First-principles data

A sheet of WMoS3Se was studied in SCAN (remark: doubtful), where its ionization energy equals 6.10 eV.
The (11-20) surface of HgSeTeZn (R3m) (film 6.5 angstroms in thickness) was studied in revPBE, where its ionization energy equals 5.20 eV.
The (100) surface of AlIn2N6Sc3 (C2/m) (film 14.1 angstroms in thickness) was studied in DFT (PBE), where its ionization energy equals 3.62 eV.
Within HSE06@PBE, the (11-20) surface of wurtzite gallium phosphide (film 3.8 angstroms in thickness) is found to have an ionization energy of 6.28 eV. Experimentally, GaP (F-43m) has an ionisation energy of 6.05 eV.
Within r²SCAN+rVV10, an ultrathin sheet of lead tetrafluoride (PbF4) (I4/mmm) (thickness of 2 layers) is found to have an ionization energy of 11.21 eV.
The (001) surface of B-tantala (film 13.4 angstroms in thickness) was studied in DFT (r2SCAN), where its ionization energy equals 8.75 eV.
An ultrathin sheet of germanium telluride (GeTe) was studied in DFT (PBE), where its ionization energy equals 4.23 eV.
A film, in (10-10) orientation, of cadmium selenide (CdSe) (thickness: approx. 15 Å) was studied in DFT (PBEsol), where its ionization energy equals 5.68 eV.
Within WC, the (11-20) surface of AsBrZn2 (R3m) (film 8.1 angstroms in thickness) is found to have an ionization energy of 5.26 eV.
The (110) surface of CsCl-type potassium chloride (film 16.3 angstroms in thickness) was studied in MS2, where its ionization energy equals 5.77 eV. Experimentally, KCl (Fm-3m) has an ionisation energy of 8.6 eV (slow-electron absorption).
Within DFT (PBE), the (100) surface of SiGeN2O (P21) (14.5 Å film) is found to have an ionization energy of 6.78 eV.
Within DFT (PBE), the (010) surface of germanium diselenide (GeSe2) (Fdd2) (film 10.1 angstroms in thickness) is found to have an ionization energy of 5.82 eV.
Within PBE0@PBE, the (001) surface of CdLa2O6Sn (P2_1/c) (film 6.0 angstroms in thickness) is found to have an ionization energy of 6.94 eV.
The (100) surface of MnPBr (Pca21) (11.7 Å film) was studied in DFT (PBE) (remark: not the ground state), where its ionization energy equals 6.03 eV.
The (110) surface of xenotime-type lutetium phosphate (film 4.8 angstroms in thickness) was studied in HSE06@PBE, where its ionization energy equals 8.80 eV.
Within DFT (PBEsol), the (110) surface of antifluorite Li2Te (Fm-3m) (11.5 Å film) is found to have an ionization energy of 5.10 eV.
An ultrathin sheet of MoSSe (P-3m1) (thickness of 4 layers) was studied in HSE06@PBE, where its ionization energy equals 4.74 eV.
The (11-20) surface of Al2AsP (R3m) (film 9.9 angstroms in thickness) was studied in DFT (r2SCAN), where its ionization energy equals 5.77 eV.
Within DFT (PBE), the (001) surface of stishovite (silica) (film 4.0 angstroms in thickness) is found to have an ionization energy of 7.01 eV. Measurements on SiO2 (amorphous) find an ionisation energy of 9.4 eV.
An ultrathin sheet of MoTe4W (Pmma) (thickness of 2 layers) was studied in rev-vdW-DF2, where its ionization energy equals 4.97 eV.
Within PBE+D4, a sheet of B2PN is found to have an ionization energy of 5.21 eV.
The (010) surface of Bi3SbSe2Te4 (Cm) (film 4.3 angstroms in thickness) was studied in DFT (PBEsol), where its ionization energy equals 4.77 eV.
Within DFT (r2SCAN), the (0001) surface of α-rhodium(III) oxide (film 9.2 angstroms in thickness) is found to have an ionization energy of 5.13 eV.
The (110) surface of thortveitite-type cadmium pyroarsenate (C2/m) (film 5.5 angstroms in thickness) was studied in PBE+D3 (remark: doubtful: the cell's symmetry or starting geometry may have kept it from a lower structure), where its ionization energy equals 7.48 eV.